hcp Cu [P63/mmc], +1.6% biaxial strain in the (0001) plane by GFN1-xTB (tight binding) → lowest optical phonon frequency at Γ (imaginary shown as negative) 70.04 1/cm
La1 O4 Ta1 [No. 115] by SCAN → calculated lowest direct band-gap energy E_dir 3.014 eV
As1 Co1 Rh1 [No. 62] by DFT (PBE) → magnetization M 0.13 μ_B/atom
ordered Cd₀.₇₅Zn₀.₂₅Se [No. 6], at 8 GPa by PBEsol+SOC → calculated bandgap energy 0.71 eV
C2 Ta1 Zr1 [No. 25] by DFT (PBE) → DOS within ~0.2 eV of E_F 0.671 states/eV per atom, average electron speed at the Fermi level 3.075 10⁵ m/s
Ba2HfTe4 [I4/mmm], +1.6% biaxial strain in the (001) plane by DFT (PBEsol) → volume 38.0 A^3/atom
Bi2 Ga2 In1 P1 [No. 119], lattice parameters set to InGa₂PSb₂ values by DFT-LDA → DOS within ~0.2 eV of E_F 0.107 states/eV per atom
Al1 Mo1 [No. 123] by DFT (r2SCAN) → DOS within ~0.2 eV of E_F 0.597 states/eV per atom, average electron speed at the Fermi level 7.348 10⁵ m/s
ordered KTa₀.₅Nb₀.₅O₃ [No. 160], (0001) plane strained biaxially by -0.75% by DFT-LDA (remark: doubtful) → effective mass of electrons 0.47 m0
As1 Ga2 N1 [No. 156] by PET-OMAD-S (machine-learned potential) → E_f -0.13 eV atom⁻¹
cubic perovskite PbZrO₃ by hybrid DFT (HSE06) → calculated bandgap energy 3.46 eV
Sn3Ge3N8 [P-6], +3% biaxial strain in the (0001) plane, other dimensions held by DFT (PBE) → mean NN distance 1.940 Å, shortest bond length from Sn to its first coordination sphere 2.040 Å, longest Sn–neighbour distance in the first coordination sphere 2.124 Å
2H-GaP by DFT (PBEsol) (remark: without LO-TO splitting) → maximum zone-center phonon frequency (no LO-TO splitting) 366 1/cm; vs measured: GaP (zincblende, F-43m): highest zone-centre phonon = 365 cm⁻¹ (quoted experimental phonon frequency)
Mo1 O9 W2 [No. 123], at 4 GPa by DFT (r2SCAN) → volume 13.5 A^3/atom
Ca2 F14 Mn3 Sr2 [No. 189] by PBE+U → maximum local spin moment 4.670 μ_B
Hf3NbO8 [Pmm2], -0.75% uniaxial strain along [001] by DFT (PBE) → E_strain 0.604 meV atom⁻¹, axial stress under uniaxial loading (tensile positive) -1.889 GPa
TaNbN2 [Imm2] by PW91 → calculated bandgap energy 0.43 eV
NbP [P-6m2] by DFT (PBEsol) → volumetric mass density 6.608 g/cc, mean NN distance 2.523 Å, a-axis lattice constant 3.291 Å, c 3.319 Å, minimum Nb–neighbor distance d_min 2.523 Å; vs measured: NbP (α): density = 6.4 g/cm³ (X-ray)
Co1 Cu2 Ni1 Ti4 [No. 99], (110) plane strained biaxially by +3.6% by DFT (PBE) → calculated bandgap energy 0.00 eV
SrFeCO2 [P4/mmm], +2.4% biaxial strain in the (100) plane, other dimensions held by DFT (PBEsol) → magnetization M 0.34 μ_B/atom
PbGe9 [R3m] by SevenNet-0 (machine-learned potential) → volume 25.8 A^3/atom
ordered SnSe₀.₂₅Te₀.₇₅ [No. 123], (001) plane strained biaxially by -1.5% by DFT (PBE) → average in-plane normal stress (+ tensile, − compressive) -2.015 GPa
ordered In₀.₄Al₀.₆Sb₀.₂As₀.₈ [No. 8] by HSE06@PBE → calculated lowest direct band-gap energy E_dir 0.932 eV
ordered Ga₀.₈Al₀.₂As₀.₂P₀.₂Sb₀.₆ [No. 8] by HSE06@PBE → calculated bandgap energy 0.82 eV
ordered Ta₀.₅Nb₀.₅P [No. 44] by DFT (PBE) (remark: without LO-TO splitting) → maximum zone-center phonon frequency (no LO-TO splitting) 392 1/cm
Ge1 Hf5 N8 [No. 6] by vdW-DF2 (remark: doubtful) → directional harmonic mean hole mass ⟨1/m_h*⟩⁻¹ 1.556 m0
Al1 La1 O3 [No. 156] by MS2 (remark: doubtful: it includes the strain energy of another functional's geometry) → E_f -2.77 eV atom⁻¹; vs measured: Al1 La1 O3 (perovskite, R-3c): formation enthalpy = -1801.6 kJ/mol (298 K)
D019 MgCd3 [P63/mmc] by DFT (PBEsol) → volume 19.9 A^3/atom; vs measured: volume = 21.22 Å³/atom (diffraction)
TiSi2C3 [P63mc] by DFT (PBEsol) (remark: without LO-TO splitting) → maximum zone-center phonon frequency (no LO-TO splitting) 853 1/cm
Al2 Ga1 N4 Y1 [No. 6] by BLYP → volume 13.2 A^3/atom
Ba1 In2 O6 Sn1 [No. 123] by MACE-MPA-0 (machine-learned potential) → lowest optical phonon frequency at Γ (imaginary shown as negative) -195.7 1/cm
Cu3 Pd3 Sn2 [No. 160] by DFT (PBE) → volumetric mass density 9.932 g/cc, mean NN distance 2.640 Å, a-axis lattice constant 4.441 Å, c 21.95 Å, mean distance between the Pd site and its first-shell neighbors 2.889 Å